Simulation summary

Formula	Symmetry	Case	experiment	Functional	Remark	Result
6H-BaFeO3	P63/mmc	-	-	PBEsol	-	density of states within about 0.4 eV of the Fermi level 0.259 states/eV per atom; spin polarisation near the Fermi level -55.00 %; largest spin moment on one atom 3.416 μB
Mg2Pb2Se3Te	P1	(010) surface, 8.3 Å film	-	HSE06	-	computed band gap 2.0 eV
YMn2Ga2C	P4/mmm	neutral v_Mn defect, supercell size: 24 atoms, reference: pure elements	-	PET-OMat-S (machine-learned potential)	-	formation energy 2.1 eV
BaCuSn2	Cmcm	(001) slab, film thickness 6.9 Å	-	vdW-DF-C09	-	density of states within about 0.2 eV of the Fermi level 0.814 states/eV per atom
Ru2Co3Al5	P4/mmm	neutral Co vacancy (14-fold site), 40-atom cell, from the pure elements	-	GAM	doubtful: it includes the strain energy of another functional's geometry	formation energy 2.6 eV
ScFeCo2C	P4/mmm	-	-	OFR2	-	net magnetic moment 0.2 μB/atom
Ga3B2P3Sb2	R3m	Al substituting for Ga (next to 3 P), 16.7% Al	-	r²SCAN	-	density of states within about 0.4 eV of the Fermi level 0.114 states/eV per atom
K2PbHfSe4	P2/m	neutral K_Pb defect, 32-atom supercell	-	r2SCAN+rVV10	doubtful	net spin moment of the cell 0.000 μB; largest spin moment on one atom 0.000 μB
Zr2PdAl	P4/mmm	(110) surface, 10.6 Å film	-	MACE-MPA-0 (machine-learned potential)	-	surface energy 1.6 J/m2
rhombohedral sodium azide	-	neutral O_i defect, in the nitrogen-rich limit, using a cell of 32 atoms	-	MACE-MPA-0 (machine-learned potential)	-	formation energy 0.5 eV
BaTl2Cr2O8	R-3m	neutral v_O defect (2-fold site), supercell size: 26 atoms, reference: pure elements	-	PBEsol	-	formation energy 4.2 eV
Sc3Pd2Cu	P4/mmm	(110) surface, 4.6 Å film	-	r2SCAN+D3(BJ)	-	work function 3.4 eV
SnSiO4	Cmmm	(010) surface, 6.4 Å film	-	rigid-ion Morse (force field)	-	surface energy 1.8 J/m2
scandium(III) telluride	Immm	-	Sc2Te3 (Fddd): volume = 29.41 Å³/atom (298 K, diffraction)	HSE06	-	volume 31 Å³/atom
GaBNP	Pmc2_1	Si_B defect, 1-in-8 replacement	-	HSE06	doubtful: it includes the strain energy of another functional's geometry	substitution energy 0.8 eV
Ti2V2Ir	I4/mmm	(110) slab, film thickness 8.6 Å	-	r²SCAN	-	surface energy 2.4 J/m2
Ti2MoSb	P4/mmm	(110) slab, film thickness 4.8 Å	-	r²SCAN	-	density of states within about 0.2 eV of the Fermi level 1.093 states/eV per atom
Ti2CrIr2CoGa2	P-4m2	Cu_Cr defect, 1-in-4 replacement	-	PBEsol	doubtful	substitution energy 0.2 eV
Pd2AgGa	P4/mmm	(110) surface, 4.1 Å film	-	r²SCAN	-	mean distance to the nearest neighbour 2.612 Å; distance between the film's outermost nuclei 2.357 Å; shortest distance between two atoms 2.546 Å
Y2NiSi2	C2/m	-	-	r²SCAN	-	density of states within about 0.2 eV of the Fermi level 0.753 states/eV per atom
Ni10Au2In3Co	Pmmm	-	-	HSE06	doubtful: it includes the strain energy of another functional's geometry	energy of mixing from Ni5AuIn2 and Ni5AuCo2 in the I4/mmm structure 2.740 meV/atom
gallium phosphide	R-3m	(0001) slab, film thickness 6.4 Å	GaP (F-43m): ionisation energy = 6 eV (approximate)	PBEsol	-	ionization energy 4.9 eV
In2Al5As6Sb	Cm	neutral v_Al defect (site 2 of 5), 42-atom supercell	-	r²SCAN	-	computed widest gap near the Fermi level 1.290 eV; computed gap between filled and empty levels 0.000 eV
copper indium sulfide	Pnma	(100) slab, film thickness 12.8 Å	bulk CuInS2 (chalcopyrite, I-42d): band gap = 1.53 eV (300 K)	BLYP	-	computed band gap 0.9 eV
Na2Li2CaBi2	R-3m	P_Bi defect, 1-in-8 replacement	-	LDA	-	computed widest gap near the Fermi level 0.364 eV; computed gap between filled and empty levels 0.364 eV
Mg3Hf2TiPd6	Cmmm	-	-	r2SCAN-L	-	density of states within about 0.4 eV of the Fermi level 0.730 states/eV per atom
Rh2O3(II)-type gallium oxide	-	(100) slab, film thickness 14.7 Å	-	PBEsol	doubtful: the cell isn't fully relaxed	ionization energy 6.7 eV
In3Al2P3Sb2	Cm	-	-	PBEsol+D3(BJ)	-	mean electron effective mass 0.06 m_e
Hf2CSe MAX phase	-	-	-	r2SCAN+SOC	-	density of states within about 0.2 eV of the Fermi level 0.168 states/eV per atom
Sc4C2SbP	P-6m2	-	-	r²SCAN	-	lattice constant a 3.420 Å; lattice constant c 13.41 Å
scheelite-type barium tungstate	I4_1/a	Mn_W defect, 1-in-4 replacement	-	DD-RSH-CAM	-	computed gap between filled and empty levels 3.090 eV; net spin moment of the cell 1 μB; largest spin moment on one atom 2.054 μB
Ni6InSb	P4/mmm	Fe substituting for Ni (next to 4 In and 8 Ni), 1 in 24	-	PBEsol+DMFT	-	largest lasting moment of a d shell in the paramagnet 2.390 μB; largest instantaneous moment of a d shell 2.620 μB